First-principles data

crystal, space group, case, experiment, method, average volume per atom [Å³/atom]
Co4NiSi10, #87, biaxially strained by -1.5% in the (001) plane, -, PET-OMat-S (machine-learned potential), 12.7
TaWSi2C4, #156, biaxially strained by -0.8% in the (0001) plane, -, r2SCAN, 11.8
AlBSb2, #164, -, -, PBE+D3(BJ), 21.9
Nb2TiMoS8, #8, -, -, MACE-MPA-0 (machine-learned potential), 22.3
Sb2Te3, #62, -, Sb2Te3 (R-3m): volume 31.24 Å³/atom (diffraction), PBE+D3(BJ), 31.7
Sr4VOsO8, #65, -, -, PBE+U, 14.0
CsCl-type NiSi, -, -, NiSi (Pnma): volume 12.10 Å³/atom (diffraction), r2SCAN, 11.0
CdHgO2, P4/mmm, -, CdHgO2 (C2/m): volume 15.04 Å³/atom (diffraction), MACE-MPA-0 (machine-learned potential), 14.4
V4CP2, P-62m, -, -, PBE, 11.9
antiperovskite La3InN, -, -, volume 26.96 Å³/atom (diffraction), PBEsol, 26.0
ordered In0.75Ga0.25N, #215, biaxially strained by +3.6% in the (110) plane, -, PET-OMat-S+D3(BJ) (machine-learned potential), 15.3
Li, #229, -, "volume 21.61 Å³/atom (293 K, diffraction)", PET-MAD-S 1.6 (machine-learned potential), 21.4
Ga3NPAs, Cm, -2% biaxial strain in the (001) plane, -, PBEsol, 17.1
La2Pd2ZnSn, Pc, -2.4% biaxial strain in the (100) plane, -, r2SCAN, 23.5
Ni2H, #166, -, -, PET-OMat-S (machine-learned potential), 7.8
Cd3BiNAs2, #187, at 3 GPa, -, PBE, 26.1
TiO2(B), #12, biaxially strained by +1.5% in the (100) plane, unstrained TiO2 (P42/mnm): volume 10.40 Å³/atom (diffraction), PBEsol, 12.0
Co3Pt2Pd2, #139, -, -, PET-OMat-S (machine-learned potential), 13.6
Li2LaSn, #225, -, -, RPBE+D3, 21.7
ordered Sn0.5Ge0.5Sb2Se4, #8, -, -, PBE, 29.2
TiSi3O8, #156, +2.4% axial strain in the [1-100] direction, -, PBEsol, 18.9
ordered Cd0.5Hg0.5Te, #156, +1% axial strain in the [11-20] direction, -, r2SCAN, 35.5
CuAu-I ordered In0.5Ga0.5As, -, at 4.5 GPa, -, revTPSS, 24.0
In6P5Sb, #8, +0.5% axial strain in the [100] direction, -, GFN1-xTB (tight binding), 27.7